Computed values

r2SCAN run on Sc3AuN (Imma) finished: bulk modulus = 129 GPa
r2SCAN run on CaV2O6 (C2/m) finished: bulk modulus = 62 GPa [measured: bulk modulus = 49.1 GPa (powder, high-pressure synchrotron X-ray diffraction)]
r2SCAN run on Mg2CaSi2 (I4/mmm, no. 139) finished: bulk modulus = 58 GPa
r2SCAN+rVV10 run on SnN2F4 (P-1, no. 2) finished: bulk modulus = 19 GPa
r2SCAN+rVV10 run on C16H28Cl6MnN4 (P-1, no. 2) finished: bulk modulus = 21 GPa
r2SCAN run on Ni2ZrLaP2 (P-3m1, no. 164) finished: bulk modulus = 144 GPa
r2SCAN run on InNb4Ta3 (P4/mmm, no. 123) finished: bulk modulus = 176 GPa
r2SCAN run on AuPd6Cr (P4/mmm, no. 123) finished: bulk modulus = 173 GPa
r2SCAN+rVV10 run on AuYBaTe3 (Cmcm, no. 63) finished: bulk modulus = 43 GPa
r2SCAN run on Cr3Se2S2 (C2/m, no. 12) finished: bulk modulus = 79 GPa
r2SCAN+rVV10 run on Ba6As3O (Cmc21, no. 36) finished: bulk modulus = 28 GPa
r2SCAN run on AlInCaF6 (P312, no. 149) finished: bulk modulus = 35 GPa
r2SCAN run on TiPt6Sb (P4/mmm) finished: bulk modulus = 222 GPa
r2SCAN+rVV10 run on C7H14Ag2N4S2 (P-1, no. 2) finished: bulk modulus = 16 GPa
r2SCAN+U run on KMnF4·H2O (C2/c) finished: bulk modulus = 27 GPa
r2SCAN run on Ga9Pt2Er3 (Immm, no. 71) finished: bulk modulus = 102 GPa
r2SCAN run on MgBa2TeO6 (Fm-3m, no. 225) finished: bulk modulus = 126 GPa
r2SCAN run on Rh4HfMg3 (P4/mmm, no. 123) finished: bulk modulus = 146 GPa
r2SCAN run on Cu7Mg6 (R-3m, no. 166) finished: bulk modulus = 84 GPa
r2SCAN run on Sn6LaSr (P4/mmm, no. 123) finished: bulk modulus = 52 GPa
r2SCAN run on ZnMg3O4 (P-43m, no. 215) finished: bulk modulus = 131 GPa
r2SCAN run on SrZrPd6 (P4/mmm) finished: bulk modulus = 122 GPa
r2SCAN run on Pt2LaSi2 (P4/nmm, no. 129) finished: bulk modulus = 152 GPa
r2SCAN run on In2Ag2GeS6 (Cc, no. 9) finished: bulk modulus = 37 GPa
r2SCAN run on ZnAu2Sc3 (P4/mmm, no. 123) finished: bulk modulus = 102 GPa
r2SCAN run on PdFe5 (Cmmm, no. 65) finished: bulk modulus = 176 GPa
r2SCAN run on Sn2MgScLa (I-4m2, no. 119) finished: bulk modulus = 60 GPa
r2SCAN run on Co4ScBaP4 (P4/mmm, no. 123) finished: bulk modulus = 110 GPa
r2SCAN run on CrGeON (Pmc21, no. 26) finished: bulk modulus = 42 GPa
r2SCAN+U run on TaCo2Sr3O9 (C2, no. 5) finished: bulk modulus = 144 GPa
r2SCAN run on W4ZrY (F-43m, no. 216) finished: bulk modulus = 197 GPa
r2SCAN run on Al2Ni4Y3 (C2/m, no. 12) finished: bulk modulus = 100 GPa